Ga2BPAs2 (Imm2); DFT (PBEsol) (remark: doubtful: the gap is so narrow that the bands may be inverted); conduction-band effective mass: 0.32 m0
HfPtCuIn (P4_222); mBEEF (remark: doubtful: it includes the strain energy of another functional's geometry); energy relative to the F-43m ordering: 131.5 meV/atom
Rb3NiO2 (P4_2/mnm), under uniaxial strain of +2.25% in the [110] direction; DFT (PBEsol); magnetic moment per atom: 0.2 μB per atom
C27H22N2O (P-1), at 3 GPa; rVV10; longest C–X distance (X = first-shell neighbor): 1.523 angstrom; ΔV/V0: -12.05 %
TaCo2Al5 (I4/mmm); hybrid DFT (HSE06); lowest zone-center optical phonon frequency (negative if imaginary): 135.2 cm-1
SnHg2STe2 (P3m1); PET-MAD-S 1.6 (machine-learned potential); formation energy per atom: -0.2 eV/atom
Y2SiCrO8 (I-4), at 4 GPa; DFT (PBEsol); average volume per atom: 11 Å3/atom
Bi2S3 (bismuth sulphide) (P31c), biaxially strained by +0.8% in the (0001) plane; DFT (PBEsol); average volume per atom: 25 Å3/atom; vs measured: unstrained Bi2S3 (Pnma): volume 25.11 Å³/atom (diffraction)
ε-cobalt metal (P4_132), biaxially strained by -3% in the (110) plane; DFT (PBEsol); magnetic moment per atom: 1.6 μB per atom; vs measured: unstrained Co (P63/mmc): saturation moment per atom 1.715 μB (extrapolated to 0 K)
Sc3BiO (Pm-3m); MACE-MPA-0 (machine-learned potential) (remark: doubtful: the cell is unstable against strain in DFT); arithmetic mean of the Voigt and Reuss shear moduli: 36.87 GPa; Hill Young's modulus EH: 97.95 GPa; elastic tensor component C11: 130.0 GPa; elastic tensor component C12: 77.62 GPa; elastic tensor component C44: 46.38 GPa; Poisson's ratio (Voigt–Reuss–Hill average): 0.328
ordered MoS0.5Se1.5 (Pmn2_1); rev-vdW-DF2; formation energy per atom: -0.8 eV/atom
ZrSiC2 (P6_3mc); DFT (r2SCAN); hole effective mass (harmonic mean over directions): 0.291 m0
BeCdHg4Zn2Te8 (Cm), at 1 GPa; DFT (r2SCAN) (remark: doubtful); computed bandgap: 0.4 eV
NiPtO4 (P-3m1), -2% uniaxial strain along [0001]; rVV10; average volume per atom: 11 Å3/atom
Fe5CoPt6 (Immm); PET-OMat-S (machine-learned potential); bulk elastic modulus: 190 GPa
Co3AgCu3 (I4mm); EAM (force field); lowest zone-center optical phonon frequency (negative if imaginary): 61.07 cm-1
KLaTi2O6 (C2/m); optB88-vdW; computed bandgap: 3.5 eV
Cd4Mg6TeS3Se6 (Pm); MACE-MPA-0 (machine-learned potential) (remark: without LO-TO splitting); ω_max(Γ): 344 cm-1
ordered Ba0.5Ca0.5RuO3 (Pmn2_1), at 7.5 GPa; DFT (r2SCAN) (remark: doubtful); longest Ba–X distance (X = first-shell neighbor): 2.994 angstrom
ordered In0.6Ga0.4P (P4/mmm); MS1; formation energy per atom: 0.2 eV/atom
Hg2BeTe3 (I4/mmm); DFT (r2SCAN); formation energy per atom: 0.1 eV/atom
Y2NbVO8 (I-4m2), biaxially strained by +0.5% in the (110) plane; DFT (PBEsol); average volume per atom: 14 Å3/atom
Ba2AgAl (R3m); hybrid DFT (HSE06); formation energy per atom: -0.2 eV/atom
Mg3YTe4 (Cmmm); hybrid DFT (HSE06); computed bandgap: 0.0 eV
Cu2AuSn (R3m), at 2.5 GPa; DFT (PBEsol); computed bandgap: 0.0 eV
ordered Hf0.5Ti2.5Ge2 (P4/m); DFT (r2SCAN); mass per unit volume: 7.147 g/cc; mean NN distance: 2.607 angstrom; unit-cell parameter a: 6.884 angstrom; lattice constant c: 3.473 angstrom; Ge-site bond length averaged over the 9 nearest neighbours: 2.668 angstrom
Sc3RuCoGa4 (P-6), biaxially strained by -1.6% in the (0001) plane; DFT (r2SCAN); average volume per atom: 16 Å3/atom
Pt5Cu3 (Cmmm); hybrid DFT (HSE06); Debye temperature (elastic): 268.5 K
AlFeO3 (R-3c); DFT (PBEsol); magnetic moment per atom: 0.2 μB per atom; vs measured: AlFeO3 (orthorhombic, Pna21): saturation moment per atom 0.08 μB (powder, approximate, spontaneous magnetization per Fe)
C4H9Cl2F3O3PSSb (P2_1/c); SevenNet-l3i5+D3(BJ) (machine-learned potential); average volume per atom: 13 Å3/atom; vs measured: volume 13.84 Å³/atom (193 K, diffraction)
KLaZrSnO6 (I-4), +2% biaxial strain in the (110) plane; CHGNet 0.3.0 (machine-learned potential); strain energy: 9.209 meV/atom; average in-plane stress (tensile positive): 5.072 GPa
InB2Sb3 (Imm2); PET-OMat-S (machine-learned potential) (remark: without LO-TO splitting); ω_max(Γ): 529 cm-1